Simulation summary

With r2SCAN+rVV10, we obtain for ordered HgSe₀.₈S₀.₂ in P3m1 an enthalpy of formation of -0.21 eV per atom. With r2SCAN+rVV10, we obtain for Cu₅K₂Te₅ in Cmcm a calculated band gap of 0.00 eV. Calculations on Sr₅Ge₂Bi in I4/mcm (wavelength: 633, thickness: 10) with PBEsol yield a CIE b* of 5, a chroma C* of 5, a solar absorptance of a flat surface of 57 %, a T_vis (daylight, 10 nm thick film) of 25 %, a width of the hyperbolic energy window of 0.00 eV and a polarised reflectance contrast ΔR at 633 nm of 1 points. Calculations on Bi₂MgCa in P4/nmm with r2SCAN+rVV10 yield a majority-minus-minority spin polarisation of the current of 0.00 %, an rms group velocity of electrons at the Fermi energy of 9.71 10⁵ m/s, a min. plasma freq. over all directions of 0.52 eV, a resistivity–MFP product of 31.7 10⁻¹⁶ Ω m², a minimum ρλ over the transport axes of 21.9 10⁻¹⁶ Ω m² and a ρλ along the worst axis of 313.7 10⁻¹⁶ Ω m². With r2SCAN+U, we obtain for CuRb₄Si₂O₇ in P1̄ a maximum zone-center phonon frequency without the nonanalytic correction of 1013 cm-1, a relative contribution of the strongest band to the total infrared intensity of 23 %, an IR intensity of the strongest mode of 1420 km/mol per formula unit, a total IR intensity per unit volume of 24.13 km/mol per Å³ and a position of the strongest IR band of 995 cm-1. Calculations on AlCo₂Gd₂ in Immm with time-dependent r2SCAN yield a main peak position of the TDDFT energy-loss function of 14.9 eV. With r2SCAN+U, we obtain for CrSnAsO6 in P-31c a density ρ of 6.17 g/cm³ and a formation energy with respect to competing phases of 21 meV atom⁻¹. Calculations on DyTiO3Cl in C2/m with HSE06 yield a cell volume per atom of 14.9 A^3/atom. With r2SCAN+U, we obtain for nickel metaphosphate in C2/c a shear modulus G of 47 GPa and a tensile modulus of 118 GPa. Calculations on lithium aluminum selenide in Pna2₁ with r2SCAN yield a lattice contribution to the thermal conductivity at 300 K, maximized over direction (Boltzmann equation, r2SCAN functional) of 9.85 W m⁻¹ K⁻¹. With r2SCAN, we obtain for Ga₂Sr₄O₇ in P2₁/c a shear modulus G of 39 GPa and a tensile modulus of 100 GPa. Calculations on InLa₂ in P6₃/mmc with PBEsol yield a cell volume per atom of 30.9 A^3/atom. Calculations on Bi₃Pd₁₂Mn in Im3̄m with r2SCAN yield a largest atomic magnetic moment of 4.33 μB, a magnetization of 0.00 T, an absolute spin polarisation at the Fermi level of 0.00 % and an energy by which FM order is favored over the best competing order of -5 meV per magnetic atom. With r2SCAN, we obtain for the SnY₃N₂ (101̄2) surface in P6₃/mmc a γ_surf of 1.27 J/m². With r2SCAN+rVV10, we obtain for Ga₄Sr₃O₉ in P1̄ an enthalpy of formation of -2.59 eV per atom. Calculations on AlZn₂CuS₄ in I4̄2m with perturbation theory (r2SCAN) yield an electronic dielectric constant supplied to AMSET of 5.7. Calculations on CoAgCa₂N₂ in Pmmm with Boltzmann equation in r2SCAN (remark: without scattering by spins) yield a lattice thermal conductivity anisotropy ratio κ_max/κ_min at 300 K (BTE, r2SCAN) of 7.54, a minimum over directions of the lattice thermal conductivity κ_l at 300 K from r2SCAN Boltzmann transport of 1.96 W m⁻¹ K⁻¹ and a lattice thermal conductivity (κ_xx + κ_yy + κ_zz)/3 at 300 K (r2SCAN, BTE) of 7.16 W m⁻¹ K⁻¹. Measurements on ZrO2 (phase not stated) find a band gap of 5.8 eV (indirect). With G0W0 with spin-orbit coupling, we obtain for anatase-type ZrO2 in I41/amd a calculated band gap of 6.19 eV. When SmScO3 (Pnma) is measured, the refractive index is 2.07 (film, ellipsometry at 400 nm). Calculations on SmScO3 in Pnma with PBE0, of the electrons alone, at long wavelengths yield a n of 2.042 and a birefringence of 0.050. Calculations on Mn5Fe5Si6 in Amm2 with r2SCAN yield a density ρ of 6.24 g/cm³, a formation energy with respect to competing phases of 10 meV atom⁻¹, a cohesive energy E_c of 4.56 eV per atom and a density of states at the Fermi energy of 0.55 per eV per atom. With strained cells' stresses (r2SCAN+rVV10), we obtain for Zn₂SiSe₄ in I4̄ (temperature: 600, bands: hse06, carriers: holes, doping: 19) an AMSET input longitudinal modulus of 89 GPa. With r2SCAN, we obtain for Sn₂GaTa₅ in I4/mcm a density ρ of 13.90 g/cm³, a formation energy with respect to competing phases of 21 meV atom⁻¹, a cohesive energy E_c of 6.28 eV per atom and a density of states at the Fermi energy of 0.56 per eV per atom. With r2SCAN+rVV10, we obtain for the Cu₂Ti₃O (100) surface in P4₁32 a γ_surf of 2.34 J/m². Calculations on the (210) surface of ScNi4As2 in P42/mnm (no spin) with r2SCAN yield an electron work function of 3.99 eV.